Simulation summary

With PBEsol, we obtain for C1 Si1 Sn1 in P3m1 a volume of 17.2 Å³/atom.
Experimentally, AlAs (F-43m) has a volume of 22.67 Å³/atom (diffraction). Calculations on wurtzite AlAs in P63mc with LDA yield a volume of 22.5 Å³/atom.
Calculations on potassium lanthanum tin oxide (KLaSn₂O₆) in P4/mmm (+2.4% biaxial strain parallel to (001)) with MACE-MPA-0 (machine-learned potential) yield a volume of 14.3 Å³/atom.
In the lab, InN (P63mc) shows a volume of 15.39 Å³/atom (diffraction). With PET-OMat-S (machine-learned potential), we obtain for wurtzite indium(III) nitride a volume of 16.1 Å³/atom.
With r²SCAN, we obtain for B3Al2Sb5 in C2 a volume of 22.3 Å³/atom.
With PBEsol, we obtain for tin germanide (SnGe₃) in P3m1 (-2.4% strain applied along the [0001] axis) a volume of 25.3 Å³/atom.
Experiment gives Li7Pb2 (P-3m1) a volume of 18.66 Å³/atom (diffraction). Calculations on Li₇Pb₂ intermetallic in Cmmm with rev-vdW-DF2 yield a volume of 19.4 Å³/atom.
With GFN1-xTB (tight binding), we obtain for indium gallium nitride (In₃Ga₅N₈) in P3m1 a volume of 14.4 Å³/atom.